First-principles data

## CuPt-ordered InGaP2 (space group R3m), C substituting for P (next to 3 Ga and 1 In), under +1.5% of biaxial strain in the (0001) plane ({111} on the underlying cubic axes), 1 in 14
DFT (PBEsol) results
remark: doubtful: it includes the strain energy of another functional's geometry
substitution energy: 3.71 eV

## InAg, (100) film, about 7 Å thick (on the ordered crystal's own axes), with Sn for the outermost In
DFT (LDA) results
work function: 4.38 eV

## cubic CsO4Cl (space group F-43m), neutral Cs vacancy, 24-atom cell, from the pure elements
DFT (PBE) results
formation energy: 5.79 eV

## elemental silicon-XII, neutral single vacancy (site 1 of 2), 32-atom cell
DFT (PBE) results
mean outward shift of the defect site's first shell of neighbours: 0.116 Å
largest shift of a host atom: 0.702 Å

## CaCd3F8 (space group Pm-3m)
DFT (PBE) results
highest zone-centre vibration of the computed cell: 377.6 cm⁻¹
energy of mixing from CaF2 and CdF2 in the Fm-3m structure: 0.952 meV/atom

## VTiGe4 (space group F222), (110)-oriented surface, 8.6 Å film
DFT (PBEsol) results
work function: 4.08 eV

## SrBaSi4 (space group P2/m), aluminum substituting for silicon (site 1 of 2), 1 in 16
DFT (PBE) results
remark: doubtful: it includes the strain energy of another functional's geometry
substitution energy: 0.05 eV

## SnSiGe2 (space group P3m1), (11-20)-oriented surface, 8.2 Å film, hydrogen-capped
DFT (LDA) results
electron affinity: 3.69 eV

## CdSnAs2 (cadmium tin diarsenide) (space group R-3m), (11-20)-oriented surface, 6.0 Å film
DFT (LDA) results
theoretical band gap: 0.00 eV
expt.: bulk CdSnAs2 (chalcopyrite, I-42d): band gap = 0.26 eV (0 K)

## Cd4SSe2Te (space group P3m1), In substituting for Cd (next to 1 S and 3 Se), 1 in 16
SevenNet-0 (machine-learned potential) results
substitution energy: 0.15 eV

## chalcopyrite MgSiN2 (space group I-42d), (110) surface, 4.9 Å film
DFT (PBEsol) results
mean distance to the nearest neighbour: 1.767 Å
distance between the film's outermost nuclei: 3.618 Å
shortest distance between two atoms: 1.643 Å

## ZnS (zinc(II) sulfide), (10-10) film, about 13 Å thick, with Te for the outermost S
PBE+D3(BJ) results
theoretical smallest direct gap: 0.758 eV

## SnCd6Sb (space group P4/mmm)
PBE+D3(BJ) results
formation energy: 0.08 eV/atom

## YCI, chlorine substituting for carbon in a sheet, 25% Cl
DFT (PBEsol) results
density of states within about 0.4 eV of the Fermi level: 0.275 states/eV per atom

## InScN2 (space group P3m1), (11-20)-oriented surface, 7.1 Å film
DFT (r2SCAN) results
surface energy: 1.61 J/m2

## c-boron nitride, (110)-oriented surface, 6.4 Å film
RPBE results
ionization energy: 6.40 eV

## rutile TiO2 (space group P42/mnm)
SevenNet-l3i5+D3(BJ) (machine-learned potential) results
volume: 10.5 Å³/atom
expt.: volume = 10.38 Å³/atom (diffraction)

## SrCaCu3O5 (space group Imm2)
DFT (PBEsol) results
mean distance from Ca to its 8 nearest neighbours: 2.522 Å

## InBP2 (space group R3m)
rev-vdW-DF2 results
density of states within about 0.2 eV of the Fermi level: 0.054 states/eV per atom

## CoFeMn2 (space group Immm)
MEAM (force field) results
shear modulus (Hill average): 51.43 GPa
Young's modulus (Hill average): 140.2 GPa
Poisson's ratio (Hill average): 0.363
longitudinal speed of sound in a polycrystal: 5.496 km/s
transverse speed of sound in a polycrystal: 2.550 km/s
elastic Debye temperature: 375.7 K

## alpha-gallium(III) fluoride, neutral fluorine self-interstitial, 32-atom cell, F-rich
DFT (PBEsol) results
formation energy: 1.81 eV

## MgZnSe2, (11-20) film, about 8 Å thick ({110} on the underlying cubic axes), with O for the outermost Se
DFT (PBEsol) results
theoretical smallest direct gap: 1.710 eV

## alpha-gallium monotelluride, neutral gallium antisite on the tellurium site (site 2 of 3), 36-atom cell, Ga-rich
PBE+D3(BJ) results
formation energy: 1.31 eV

## vacancy-ordered double perovskite rubidium hexachlorostannate(IV)
DFT (PBE) results
remark: doubtful: it includes the strain energy of another functional's geometry
formation energy: -1.52 eV/atom
expt.: formation enthalpy = -1529 kJ/mol (single crystal, 298 K)

## AlBN2 (space group Cm)
DFT (PBE) results
remark: doubtful: it includes the strain energy of another functional's geometry
formation energy: -1.02 eV/atom

## Ba2SrTi3O9 (space group P4mm), Ga substituting for Ti (site 3 of 3), 1 in 6
AM05 results
remark: doubtful: it includes the strain energy of another functional's geometry
substitution energy: 5.69 eV

## MnP-type CrP (space group Pnma), (100) surface, 10.7 Å film
DFT (LDA) results
remark: doubtful
work function: 5.08 eV

## AlInSc2N4 (space group C2/m), (010)-oriented surface, 4.8 Å film
DFT (PBE) results
theoretical smallest direct gap: 0.282 eV

## Sr4As2O (space group I4/mmm)
DFT (PBEsol) results
lattice constant a: 4.817 Å
lattice constant c: 16.20 Å
density: 4.560 g/cm³
mean distance to the nearest neighbour: 2.718 Å
shortest distance between two atoms: 2.409 Å
expt.: a = 4.831 Å

## LaLuO3 (space group P3m1)
PBE+D3(BJ) results
remark: doubtful: it includes the strain energy of another functional's geometry
formation energy: -3.53 eV/atom

## InAl5N6 (space group P31m), (10-10)-oriented surface, 14.4 Å film
DFT (PBE) results
mean distance to the nearest neighbour: 1.891 Å
distance between the film's outermost nuclei: 13.29 Å
shortest distance between two atoms: 1.789 Å

## MoTiHf2Si8 (space group P2)
DFT (PBEsol) results
remark: doubtful: it includes the strain energy of another functional's geometry
formation energy: -0.59 eV/atom